DFT results

crystal & space group & system & functional & remark & highest zone-center phonon frequency [cm-1] & expt. \\
\hline
ordered Mg0.5Zn0.5In2O4 & No. 216 & -1.5% uniaxial strain along [111] & GGA-PBEsol & without LO-TO splitting & 584 & - \\
VPt3 & No. 221 & -1% uniaxial strain along [111] & PET-OMat-S (machine-learned potential) & without LO-TO splitting & 181 & - \\
AgAlSe2 & No. 84 & - & r²SCAN & without LO-TO splitting & 436 & - \\
ZnIr2Te4 & Fd-3m & - & PET-OMAD-S (machine-learned potential) & without LO-TO splitting & 203 & - \\
NaBiS2 & R-3m & on the lattice of CuBiS2 & r²SCAN & without LO-TO splitting & 535 & - \\
FrLiS & No. 63 & - & GGA-PBEsol & without LO-TO splitting & 670 & - \\
FePt2In & No. 123 & - & r²SCAN & not the ground state; without LO-TO splitting & 240 & - \\
SrPd2SnP & No. 107 & - & HSE & without LO-TO splitting & 246 & - \\
YMoN3 & Ama2 & -1.5% biaxial strain in the (010) plane & r²SCAN & without LO-TO splitting & 938 & - \\
fluorite-type CrO2 & No. 225 & - & WC & without LO-TO splitting & 610 & CrO2 (P42/mnm): highest zone-centre phonon 682 cm⁻¹ (polarized Raman spectroscopy) \\
BaPtGa & No. 129 & - & GGA-PBEsol & without LO-TO splitting & 181 & - \\
ordered Cd0.6Hg0.4S0.8Te0.2 & No. 44 & at 4 GPa & Stillinger-Weber (force field) & without LO-TO splitting & 394 & - \\
ordered Sn0.125Ge0.125Si0.75 & No. 25 & at 3 GPa & HSE & without LO-TO splitting & 512 & - \\
Cd2HgS2Te & No. 44 & - & r²SCAN & without LO-TO splitting & 271 & - \\
Ag5In & No. 155 & - & GGA-PBEsol & without LO-TO splitting & 171 & - \\
alpha-LiMgN & No. 216 & - & GGA-PBEsol & without LO-TO splitting & 494 & - \\
BaCa2O3 & No. 71 & - & GGA-PBEsol & without LO-TO splitting & 478 & - \\
NiAuPb2 & No. 164 & - & PET-MAD-S 1.6 (machine-learned potential) & without LO-TO splitting & 193 & - \\
Ta2WB4 & No. 71 & - & SevenNet-l3i5 (machine-learned potential) & without LO-TO splitting & 664 & - \\
ordered Cs0.5Rb0.5HS & No. 6 & - & HSE & doubtful: the differences between the cells may be largely numerical noise or rounding; without LO-TO splitting & 2684 & - \\
MnNiPdSe6 & No. 149 & - & rVV10 & not the ground state; without LO-TO splitting & 246 & - \\
La2Ni2Al & No. 71 & - & SevenNet-l3i5 (machine-learned potential) & without LO-TO splitting & 264 & - \\
YScAg4 & No. 12 & - & PET-OMat-S (machine-learned potential) & without LO-TO splitting & 206 & - \\
V4PtZn & No. 123 & - & HSE & without LO-TO splitting & 337 & - \\
CuSiAsSe & No. 160 & - & GGA-PBEsol & without LO-TO splitting & 436 & - \\
La6AsP3Se2 & C2 & +0.8% biaxial strain in the (100) plane & GGA-PBEsol & without LO-TO splitting & 253 & - \\
ScCdPt2In2 & No. 115 & - & r²SCAN & without LO-TO splitting & 222 & - \\
Cs3NaSe & No. 221 & - & GGA-PBEsol & without LO-TO splitting & 95 & - \\
Cd3MoN4 & Pmn21 & - & GGA-PBEsol & without LO-TO splitting & 836 & - \\
ordered ZnSe0.25Te0.75 & No. 123 & - & GGA-PBEsol & without LO-TO splitting & 158 & - \\
SrPbWMoO8 & No. 82 & on the lattice of BaSrWMoO8 & GGA-PBEsol & without LO-TO splitting & 899 & - \\
Nb4Co3Ir & No. 139 & - & PET-MAD-S 1.6 (machine-learned potential) & without LO-TO splitting & 280 & - \\